First-principles data

- monoclinic As5 Ga3 In3 N1 [Pm, No. 6], -1.6% uniaxial strain along [001]: DFT (PBEsol) longest N–neighbour distance in the first coordination sphere 2.299 angstrom, average transverse strain 0.365 %
- FeTaO4 [C2/m]: HSE06 hybrid DFT calculated VBM–CBM gap 3.04 eV
- CaCu5-type YCu5 [P6/mmm]: PET-OMAD-S (machine-learned potential) cell volume per atom 14.3 Å³ per atom [experiment: volume 14.76 Å³/atom (diffraction)]
- bcc nickel: r2SCAN meta-GGA density of states N(E) averaged over approximately EF ± 0.2 eV 1.142 states/eV per atom, average vF 3.830 10⁵ m/s, spin polarisation near the Fermi level -72.49 %, maximum local spin moment 0.708 Bohr magnetons [experiment: Ni (fcc, Fm-3m): ordered moment 0.6 μB (for Ni, 0 K, neutron diffraction)]
- orthorhombic zirconium germanate (ZrGeO₄) [Pmn2₁, No. 31]: SevenNet-0+D3(BJ) (machine-learned potential) heat of formation -2.52 eV/atom
- wolframite-type MgWO4 [P2/c], -0.8% biaxial strain in the (100) plane: DFT (PBEsol) longest W–neighbour distance in the first coordination sphere 2.118 angstrom, strain along the (100) plane normal 0.754 %
- trigonal Mo1 Nb1 S1 Se3 [P3m1, No. 156], +0.5% biaxial strain in the (0001) plane: rev-vdW-DF2 cell volume per atom 20.6 Å³ per atom
- wurtzite InP [P63mc]: PBE+D3(BJ) Debye temperature derived from elastic moduli 288.6 K [experiment: InP (zincblende, F-43m): Debye temperature 321 K (300 K)]
- orthorhombic Co3 Fe5 Ni2 [Cmmm, No. 65]: EAM (force field) incompressibility 141 GPa
- monoclinic O10 Ta3 V1 [Pm, No. 6], at 5 GPa: r2SCAN meta-GGA calculated VBM–CBM gap 1.76 eV
- LaLuAl2O6 [R3], +1% biaxial strain in the (0001) plane: DFT (PBE) strain along the (0001) plane normal -0.505 %
- tetragonal Ca1 F2 Na2 O1 [P4/mmm, No. 123], +1% biaxial strain in the (001) plane: HSE06@PBE calculated direct band gap 3.758 eV
- E-phase TiNiSi: DFT-LDA density of states N(E) averaged over approximately EF ± 0.4 eV 0.536 states/eV per atom
- Ni2AuAg [C2/m], spins alternating (001) planes: DFT (PBE) density 12.10 g/cm^3, mean nearest-neighbor separation 2.685 angstrom
- clausthalite (lead selenide): DFT (PBE) (remark: without LO-TO splitting) highest optical phonon frequency at Γ 31 1/cm [experiment: zone-centre TO phonon 44 cm⁻¹ (NaCl type, 77 K)]
- MnBi2Te4, sheet: DFT (PBEsol) unit-cell edge length a 4.250 angstrom, mean nearest-neighbor separation 2.952 angstrom, thickness excluding van der Waals radii 10.77 angstrom
- hexagonal Ni1 S6 Sn1 Y2 [P-6m2, No. 187]: DFT (PBE) density 3.884 g/cm^3, mean nearest-neighbor separation 2.463 angstrom, unit-cell edge length a 4.340 angstrom, c-axis length 14.35 angstrom, ⟨dNN⟩ (Ni site, 5-fold coordination) 2.371 angstrom
- rhombohedral Co3 Ge1 Ru1 Si3 [R3, No. 146]: DFT-LDA net magnetic moment μ 0.08 μB per atom
- rhombohedral Co3 Fe3 Si2 [R3m, No. 160], -4.5% biaxial strain in the (0001) plane: WC maximum local spin moment 2.582 Bohr magnetons
- tetragonal ordered Hf₀.₂₅Zr₀.₇₅O₂ [I-42m, No. 121], +2.25% biaxial strain in the (001) plane, other dimensions held: DFT (PBE) mean nearest-neighbor separation 2.094 angstrom
- beta-lithium beryllium silicate: DFT (PBEsol) cell volume per atom 8.8 Å³ per atom [experiment: volume 8.88 Å³/atom (diffraction)]
- FeCo2 [P-6m2], +2.4% biaxial strain in the (0001) plane: r2SCAN meta-GGA net magnetic moment μ 2.01 μB per atom
- rhombohedral ordered ZnS₀.₅Se₀.₅ [R-3m, No. 166]: WC heat of formation -0.48 eV/atom
- tetragonal Fe1 Mn1 Ni6 [P4/mmm, No. 123], -1% biaxial strain in the (001) plane: DFT (PBE) net magnetic moment μ 1.22 μB per atom